LAK run on NaLi₂BiBr₆ (R3), neutral Bi self-interstitial (Biᵢ), 40-atom cell finished: theoretical widest DOS gap near the Fermi level EF = 2.357 eV, theoretical energy gap between occupied and unoccupied states = 0.000 eV
hybrid DFT (HSE06) run on Co₂Pt₃Cu(110) (P4/mmm), 7.6 Å film finished: theoretical band-gap energy = 0.00 eV
hybrid DFT (HSE06) run on orthorhombic BeSiN2 (Pna21) finished: unit-cell edge length a = 4.961 Å, unit cell dimension b = 5.728 Å, cell length c = 4.660 Å, mass density = 3.266 g cm⁻³, average nearest-neighbor distance ⟨dNN⟩ = 1.739 Å, smallest interatomic separation = 1.731 Å [lab value: a = 2.869, c = 4.668 Å (mean value; basic cell, superstructure ignored, on the paper's own axes), density 3.24 g/cm³ (298 K, X-ray)]
BEEF-vdW run on CsGaP (Immm), Ge substituting for P (Ge_{P}), 1 in 10 finished: density of states N(E) averaged over approximately EF ± 0.4 eV = 0.255 states/eV per atom
CAM-B3LYP run on Li₂MgCoF₆ (R3) finished: bulk modulus = 82 GPa
DFT (r2SCAN) run on FeNi₁₄Si (P4/mmm), neutral Ni vacancy (V_{Ni}) (site 4 of 5), 32-atom cell, from the pure elements finished: energy of formation = 1.26 eV
DFT (r2SCAN) run on Zr₅AgIn₄(101) (P4/mmm), 9.2 Å film finished: surface energy γ = 1.66 J/m2
DFT (PBEsol) run on La₅AgIn₄(110) (P4/mmm), 10.4 Å film finished: surface energy γ = 0.80 J/m2
hybrid DFT (HSE06) run on In₄Ga₄As₃Sb₅ (P1), P substituting for As (P_{As}) (site 2 of 2), 1 in 6 finished: ΔE_sub = 0.08 eV
r²SCAN+D3(BJ)-ATM run on Sr₂PdIn₂Sn₄(101) (I4/mmm), 22.7 Å film finished: work function = 3.82 eV
PET-OMat-S (machine-learned potential) run on Cu₄As(110) (I4/m), 12.3 Å film finished: surface energy γ = 1.38 J/m2
PET-OMAD-S (machine-learned potential) run on BaGaSnSb3 (P21/m) (remark: doubtful: it relaxed to a cell whose proportions differ from the given one's by over 8%) finished: formation enthalpy = -0.33 eV per atom
DFT (LDA) run on At₂Br (C2), isolated sheet, 3 layers finished: hole effective mass (harmonic mean over directions) = 0.736 m_e
r²SCAN+D3(BJ) run on Ru5Rh (R32), (10-10) surface, 6.7 Å film finished: density of states N(E) averaged over approximately EF ± 0.2 eV = 1.298 states/eV per atom
PET-OMAD-S (machine-learned potential) run on ScSbSe (P4/nmm) finished: volume = 22.3 A^3/atom
PBEsol+SOC run on Ti₆Al₂C(111) (Fm3̄m), 4.7 Å film finished: surface energy γ = 2.09 J/m2
DFT (r2SCAN) run on Si₂CGe(100) (Fmm2), 12.2 Å film finished: VBM depth below vacuum = 4.99 eV
r²SCAN+SOC run on Ga₃NPSb(010) (Cm), 7.5 Å film (remark: doubtful: it includes the strain energy of another functional's geometry) finished: surface energy γ = 0.48 J/m2
PET-OMat-S (machine-learned potential) run on TiMo₂Al (F4̄3m), Ga substituting for Al (Ga_{Al}), 1 in 16 finished: ΔE_sub = 0.15 eV
r²SCAN+D3(BJ)-ATM run on Ag₂In₂GeO₆(010) (C2/m), 9.5 Å film finished: electron affinity (EA) = 3.98 eV
HISS run on Pt₅Au (P4/mmm) finished: theoretical band-gap energy = 0.00 eV
mBEEF run on HgZnSeTe (P3m1), neutral Te self-interstitial (Teᵢ), 32-atom cell, from the pure elements (remark: doubtful: it includes the strain energy of another functional's geometry) finished: energy of formation = 3.31 eV
DFT (LDA) run on CrCu₇ (Fm3̄m) finished: density of states N(E) averaged over approximately EF ± 0.4 eV = 0.418 states/eV per atom, near-EF spin polarization = 1.38 %, maximum local spin moment = 3.197 μ_B
DFT (PBEsol) run on La2HfRh4Ge3 (P-4m2), neutral Rh vacancy (site 1 of 3), 30-atom cell finished: density of states N(E) averaged over approximately EF ± 0.4 eV = 0.614 states/eV per atom
rVV10 run on Cu2Sb2Se5 (C2/m) (remark: without LO-TO splitting) finished: maximum zone-center phonon frequency (no LO-TO splitting) = 205 1/cm
DFT (PBEsol) run on Cs₄PtO₄, (010) slab, about 13 Å thick (on the ordered crystal's own axes) finished: theoretical band-gap energy = 0.00 eV
DFT (PBEsol) run on Y₃Zn₂Ga₄ (C2/m), Cd substituting for Ga (Cd_{Ga}) (next to 2 Ga and 1 Zn), 1 in 12 finished: density of states N(E) averaged over approximately EF ± 0.4 eV = 0.519 states/eV per atom
r²SCAN+SOC run on SrCa₂MgAu₄ (R3̄m), In substituting for Mg (In_{Mg}), 1 in 4 finished: density of states N(E) averaged over approximately EF ± 0.4 eV = 0.456 states/eV per atom
hybrid DFT (HSE06) run on Ta₃Ru₄Al(112̄0) (R3̄m), 8.7 Å film finished: work function = 4.77 eV
SCAN+rVV10 run on Mg₂NF (Fd3̄m) finished: volume = 10.8 A^3/atom [lab value: Mg2NF (I41/amd): volume 11.00 Å³/atom (diffraction)]
DFT (LDA) run on Ti₆NiBi₂ (P31m) finished: density of states N(E) averaged over approximately EF ± 0.4 eV = 1.079 states/eV per atom
DFT (r2SCAN) run on ZrAu₂(100) (I4/mmm), 3.5 Å film finished: average nearest-neighbor distance ⟨dNN⟩ = 2.736 Å, slab thickness between the outermost nuclei = 2.233 Å, smallest interatomic separation = 2.736 Å